DFT results

formula & symmetry & system & theory & remark & highest-frequency Γ mode without LO–TO splitting [1/cm] & observed \\
\hline
CdHgTe2 & P-4m2 & -1% biaxial strain in the (100) plane & SevenNet-0+D3(BJ) (machine-learned potential) & without LO-TO splitting & 150 & - \\
K$_{2}$HgF$_{4}$ & I4/mmm, tetragonal & - & SevenNet-0+D3(BJ) (machine-learned potential) & without LO-TO splitting & 396 & - \\
NbWSe4 & P-6m2 & -2.4% biaxial strain in the (0001) plane & GFN1-xTB (tight binding) & without LO-TO splitting & 305 & - \\
CsCl-type TmCd & Pm-3m & - & LDA & without LO-TO splitting & 115 & - \\
Sc$_{2}$Te$_{3}$ & - & sheet & r2SCAN & without LO-TO splitting & 252 & - \\
GeBi$_{2}$Te$_{4}$ & R$\bar{3}$m, rhombohedral & - & rVV10 & without LO-TO splitting & 140 & highest zone-centre phonon = 159.8 cm⁻¹ (single crystal, 4 K, Raman scattering) \\
TiNbCSi & R3m & - & MACE-MPA-0 (machine-learned potential) & without LO-TO splitting & 546 & - \\
SiGe & P$\bar{6}$m2, hexagonal & uniaxial strain ∥ [11$\bar{2}$0]: +0.8% & Tersoff (force field) & without LO-TO splitting & 505 & Si0.5Ge0.5 (diamond-type random alloy, Fd-3m): highest zone-centre phonon = 490 cm⁻¹ (film, 300 K, Raman scattering) \\